DFT results

formula  space group  case  measured  method  ionization potential (IP) [eV]
cubic SrTiO3 (110) surface  -  -  SrTiO3 (cubic perovskite, Pm-3m): ionisation energy = 7.5 eV ((001) face, photoelectron spectroscopy)  r²SCAN+rVV10  6.36
Li2SnS3  C2/c  (13-3) surface  -  r²SCAN+rVV10  6.12
Gd2MoO6  C2/c  (42-1) surface  -  r²SCAN+U+rVV10  6.33
rhombohedral CdGa4As4Se (11-20) surface  R3m  -  -  DFT-r2SCAN  5.30
monoclinic Na2ZnSiO4 (010) surface  Pc  -  -  DFT-r2SCAN  5.42
clinoenstatite (MgSiO3)  -  (110) slab  -  DFT-r2SCAN  7.25
monoclinic Cu2ZnSiSe2S2 (010) surface  Pc  -  -  DFT-r2SCAN  5.28
trigonal Sr3Pb2Bi2Te2S6 (0001) surface  P-3m1  -  -  r²SCAN+rVV10  5.77